Computed values

GGA-PBEsol run on Na2HgI4 (space group I-4), -2% biaxial strain in the (001) plane finished: calculated band gap = 2.20 eV
GGA-PBE run on monoclinic PdIrGeSi (space group Pm, #6) finished: volume = 15.6 Å³/atom
GGA-PBEsol run on orthorhombic Mg2Na2SiSe (space group Pmm2, #25) finished: volume = 26.7 Å³/atom
HSE06@PBE run on BaCaHf2O6 (space group I-42m) finished: calculated smallest direct gap = 5.942 eV
GGA-PBEsol run on PtH (space group Fm-3m) finished: density of states within about 0.2 eV of the Fermi level = 0.261 states/eV per atom, mean Fermi velocity = 7.396 10⁵ m/s
PBE+D3(BJ) run on trigonal BeHgCdTe3 (space group P3m1, #156), +1.5% uniaxial deformation along [1-100] finished: volume = 30.5 Å³/atom
PBEsol+U run on tetragonal TiBaO2S (space group P4/mmm, #123), external pressure of 5 GPa finished: volume = 15.5 Å³/atom
r2SCAN+rVV10 run on cubic tungsten hexachloride (space group Im-3m, #229), biaxial ε∥ = +1%, (001) plane finished: volume = 34.7 Å³/atom; vs experimental value: unstrained WCl6 (R-3): volume = 25.50 Å³/atom (diffraction)
GGA-PBEsol run on Zn2SSe (space group Cm) finished: lowest optical phonon at the zone centre (negative if imaginary) = 59.34 cm⁻¹, mean electronic relative permittivity = 6.720, long-wavelength refractive index (mean over directions) = 2.592
rev-vdW-DF2 run on orthorhombic palladium monosilicide, biaxial ε∥ = +1.5%, (001) plane finished: density of states within about 0.2 eV of the Fermi level = 0.289 states/eV per atom
r2SCAN meta-GGA run on hexagonal AgMg14Sb (space group P-6m2, #187), -1% uniaxial deformation along [0001] finished: density of states within about 0.4 eV of the Fermi level = 0.351 states/eV per atom, energy relative to the unstrained cell = 0.629 meV/atom, uniaxial stress, positive in tension = -0.862 GPa
GGA-PBEsol run on tetragonal V2ScAgO6 (space group P4/mmm, #123) finished: density = 5.618 g/cm³, mean distance to the nearest neighbour = 2.007 Å, lattice constant a = 3.737 Å, lattice constant c = 7.421 Å, mean distance from the Sc site to its 12 nearest neighbours = 2.531 Å
DFT-LDA run on orthorhombic InSbTe3 (space group Immm, #71) (remark: doubtful) finished: density of states within about 0.2 eV of the Fermi level = 0.365 states/eV per atom
HSE06@PBE run on trigonal Al5GaP6 (space group P3m1, #156) finished: calculated smallest direct gap = 3.054 eV
PBE+D3(BJ) run on monoclinic Ta4Fe2S5Se5 (space group Cm, #8), moments aligned ferromagnetically finished: calculated band gap = 0.00 eV
GGA-PBE run on cubic In3La (space group Pm-3m, #221) finished: density = 7.259 g/cm³, mean distance to the nearest neighbour = 3.394 Å, lattice constant a = 4.800 Å, mean distance from the In site to its 12 nearest neighbours = 3.394 Å; vs experimental value: a = 4.739 Å